Computed values

Crystal  Symmetry  Case  Theory  Calculated band gap [eV]  experiment
GePH<sub>6</sub>F  -  two-dimensional structure  HSE06@PBE  5.7  -
SnSiC<sub>2</sub>  P6<sub>3</sub>mc  -0.8% biaxial strain in the (0001) plane  HSE06@PBE  1.9  -
SiPBr  Ima2  on the lattice of SiPI  DFT-HSE06  1.9  -
SnSiO<sub>4</sub>  Cc  -1.5% uniaxial strain along [100]  HSE06@PBE  4.5  -
M'-LuTaO4  P2/c  +2% uniaxial strain along [010]  HSE06@PBE  6.1  -
Al<sub>2</sub>PAs  R3m  +3% uniaxial strain along [0001]  GW (G0W0 from PBE)  2.0  -
WTaS<sub>2</sub>Se<sub>2</sub>  P3m1  -  vdW-DF2  0.0  -
GaAlO3  Cm  +2% biaxial strain in the (100) plane, other dimensions held  DFT-PBE  2.7  GaAlO3 (alloy, R-3c): band gap = 6.45 eV (film, XPS energy-loss onset)
TaMo  Cmmm  +1.6% biaxial strain in the (001) plane, other dimensions held  DFT-r2SCAN  0.0  -
Ga<sub>3</sub>PAs<sub>2</sub>  I-4m2  -  DFT-PBEsol  0.8  -
LiBiHf<sub>2</sub>O<sub>6</sub> (lithium bismuth hafnium oxide)  P4/mmm  on the lattice of LiBiTi2O6  DFT-HSE06  3.7  -
SrAg<sub>4</sub>As<sub>2</sub> (strontium silver arsenide)  R-3m  -  SCAN  0.0  -
Ge<sub>3</sub>Si<sub>3</sub>N<sub>8</sub>  R3  +1.5% uniaxial strain along [0001]  PBE0@PBE  4.9  -
ZrS<sub>2</sub> (zirconium sulfide)  -  two-dimensional structure  DFT (LDA)  1.0  -
insoluble anhydrite (CaSO<sub>4</sub>)  -  +0.5% biaxial strain in the (100) plane  DFT-PBEsol  6.0  -
MgZn<sub>3</sub>O<sub>4</sub> (magnesium zinc oxide)  Pmm2  -0.8% uniaxial strain along [100]  DFT-HSE06  2.8  Mg0.25Zn0.75O (alloy, wurtzite, P63mc): band gap = 3.8 eV (film, 300 K, optical absorption)